Simulation summary

- MoPt2-type VNi<sub>2</sub>: LDA atomic volume 10.6 A^3/atom [experimental value: volume 11.57 Å³/atom (diffraction)]
- PbGe (F-43m): GGA-PBE atomic volume 33.2 A^3/atom
- GaAl5P6 (Cm): GLLB-SC (remark: doubtful) m<sub>e</sub>* 0.34 m₀
- FePO<sub>4</sub> (Cmcm), spins alternating (001) planes: r²SCAN net magnetic moment μ 0.00 μB/atom
- B27 TiSi: r²SCAN bulk modulus B 155 GPa
- InNaO (P4/mmm), +1.5% biaxial strain in the (001) plane: GGA-PBEsol calculated electronic band gap 0.00 eV
- NaCa<sub>2</sub>Co<sub>3</sub>O<sub>6</sub> (Fmmm): PBE+U net magnetic moment μ 0.00 μB/atom
- GaSn<sub>2</sub> (Fm-3m): GGA-PBE atomic volume 28.2 A^3/atom